[DFT-PBEsol] Pt₂Zr₃HfN₂ (P3m1, No. 156): volume per atom = 15.3 Å^3/atom
[optB88-vdW] Zn₂Ru₄TiGe (P4/mmm, No. 123): density of electronic states g(E) within roughly 0.2 eV on either side of the Fermi level = 0.946 states/eV per atom
[DFT-r2SCAN] AlIn₂BN₄ (Amm2, No. 38): volumetric mass density = 5.846 g cm⁻³, average distance from each atom to its closest neighbor = 1.805 Å, lattice constant a = 3.181 Å, b-axis lattice constant = 6.239 Å, unit-cell edge length c = 9.259 Å, mean first-shell distance at the N site = 1.839 Å
[DFT-PBEsol] PdCa₂H₄ (I4/mmm, No. 139): formation enthalpy = -0.61 eV/atom
[PBEsol+SOC] ZnFeY₂O₆ (R3̄, No. 148), in the La₂FeZnO₆ lattice: magnetic moment per atom = 0.20 μ_B/atom
[DFT-r2SCAN] CdSiP₂ chalcopyrite: volumetric mass density = 3.956 g cm⁻³, average distance from each atom to its closest neighbor = 2.334 Å, lattice constant a = 5.694 Å, unit-cell edge length c = 10.48 Å, mean distance d_avg of the 4 nearest atoms from the Si site = 2.256 Å; vs observed: density 4 g/cm³ (chalcopyrite), a = 5.678, c = 10.431 Å (chalcopyrite, 298 K)
[optB88-vdW] ellisite (Tl3AsS3) (R3m) (remark: doubtful: it includes the strain energy of another functional's geometry): formation enthalpy = -0.42 eV/atom
[DFT-r2SCAN] Mo₃SnSe₈ (R3̄, No. 148): formation enthalpy = -0.32 eV/atom
[vdW-DF] AlZnNi₃Ca (P2/m, No. 10): volume per atom = 15.7 Å^3/atom
[MS2] MgTiGa2 (P4/mmm), -0.8% uniaxial strain along [001]: density of electronic states g(E) within roughly 0.2 eV on either side of the Fermi level = 0.360 states/eV per atom, average band velocity magnitude at EF = 5.567 10⁵ m/s, E_strain = 0.613 meV/atom, uniaxial stress (tension positive) = -1.189 GPa
[LAK] Sn₃HgTe₃Se (Amm2, No. 38) (remark: doubtful: it includes the strain energy of another functional's geometry): formation enthalpy = -0.11 eV/atom
[BEEF-vdW] GaNaSe₂ (P3̄m1, No. 164): incompressibility = 43 GPa
[rVV10] H2SO4 (C2/c), at 3 GPa: volume per atom = 9.6 Å^3/atom; vs observed: H2SO4 (C2/c) at ambient pressure: volume 11.15 Å³/atom (diffraction)
[DFT-r2SCAN] Nb3V2CN4 (P3m1): computed band gap = 0.00 eV
[MACE-MPA-0 (machine-learned potential)] Sc2Rh4ZnGa (P4/mmm): formation enthalpy = -0.89 eV/atom
[DFT-r2SCAN] YCuP2 (I-4m2): formation enthalpy = -0.93 eV/atom
[r2SCAN+SOC] AlAu₂In (P4/mmm, No. 123): volume per atom = 18.4 Å^3/atom
[DFT-PBEsol] Cd2Mg4S5Se (R3m): incompressibility = 57 GPa
[DFT-PBEsol] Zn₂Mg₂Se₃Te (Cm, No. 8): minimum optical phonon frequency ω_min at the Γ point (imaginary modes negative) = 47.43 cm-1
[DFT-r2SCAN] CuSc2AsS2 (I-4m2): minimum optical phonon frequency ω_min at the Γ point (imaginary modes negative) = 45.43 cm-1
[DFT (LDA)] Al₂In₃P₂As₃ (R3m, No. 160), under biaxial strain of +1% in the (0001) plane: E_strain = 2.171 meV/atom, avg. in-plane stress (+ = tension) = 1.404 GPa
[DD-RSH-CAM] In2AlP2As (Cm), at 1 GPa: computed min. direct gap = 1.754 eV
[rVV10] PdPtS₄ (P2₁/c, No. 14), in the PtPdSe₄ lattice (remark: without LO-TO splitting): highest optical phonon frequency at Γ = 360 cm-1
[DFT-PBEsol] HgMgTe₂ (Amm2, No. 38): shear sound speed (polycrystalline) = 1.245 km/s, θD^el = 128.8 K
[MACE-MPA-0 (machine-learned potential)] TlAgTe (Cmcm, No. 63) (remark: doubtful: it relaxed to a cell whose proportions differ from the given one's by over 8%): volume per atom = 29.9 Å^3/atom; vs observed: TlAgTe (Pnma): volume 27.44 Å³/atom (diffraction)
[rVV10] Ga₄TeSeS₂ (Cm, No. 8): incompressibility = 29 GPa
[WC] Cs2SnGeF2Br4 (Pm): volume per atom = 29.6 Å^3/atom
[DFT-PBEsol] KScSTe (R3m) (remark: doubtful): direction-averaged optical dielectric constant = 8.063, long-wavelength index of refraction (isotropic average) = 2.840
[rev-vdW-DF2] GaAsSiSe (P3m1, No. 156): mh* (harmonic average over directions) = 0.208 m_e, arithmetic mean of the Voigt and Reuss shear moduli = 20.13 GPa, Young's modulus E in the Hill approximation = 49.85 GPa, single-crystal elastic constant C11 = 112.5 GPa, single-crystal elastic constant C12 = 24.88 GPa
[DFT-PBEsol] Cu4ZnAl (C2/m), +0.75% biaxial strain in the (100) plane: volume per atom = 12.2 Å^3/atom
[HSE12] AlMg₆Ge (P4/mmm, No. 123): density of electronic states g(E) within roughly 0.2 eV on either side of the Fermi level = 0.327 states/eV per atom
[HSE06+BSE] LuBS₃ (C2/m, No. 12), in the LaBS₃ lattice: n at 589 nm including e–h interaction = 2.799